DFT results

When hexagonal NaTlIn₂Se₄ [P6̄m2] is calculated with DFT-HSE06, the computed least direct gap is 1.75 eV.
We ran DFT-r2SCAN on Lu3ScO6 [R3] and found that its computed least direct gap is 4.86 eV.
When trigonal CsInBr₃ [P3̄m1] is calculated with DFT-HSE06, the computed least direct gap is 2.72 eV.
When rhombohedral Li₅AsTe [R3̄m] is calculated with r²SCAN+rVV10, the computed least direct gap is 2.70 eV.
When Al2SnTe4 [I4] is calculated with DFT-HSE06, the computed least direct gap is 1.73 eV.
When tetragonal Ag₂BaGeS₄ [I4̄2m] is calculated with DFT-HSE06, the computed least direct gap is 2.16 eV.
We ran r²SCAN+U+rVV10 on monoclinic W₂O₃F₆ [C2] and found that its computed least direct gap is 4.07 eV.
When orthorhombic SrLuCuS₃ [Cmcm] is calculated with HSEsol, the computed least direct gap is 2.40 eV, the density is 5.70 g/cm³ and the energy above competing phases is -49 meV/atom.
We ran DFT-HSE06 on tetragonal LiBO₂ [P4₁2₁2] and found that its computed least direct gap is 9.64 eV. In the lab, LiBO2 (P21/c) shows an optical gap of 7.56 eV (vacuum-UV transmission cutoff).
When orthorhombic Tl₂HgO₂ [Cmce] is calculated with DFT-HSE06, the computed least direct gap is 1.87 eV.
We ran HSEsol on monoclinic CsNbI₄Cl₂ [C2/m] and found that its computed least direct gap is 1.63 eV and its density is 4.23 g/cm³.
When CaBe2Se3 [Cmc21] is calculated with DFT-HSE06, the computed least direct gap is 3.30 eV.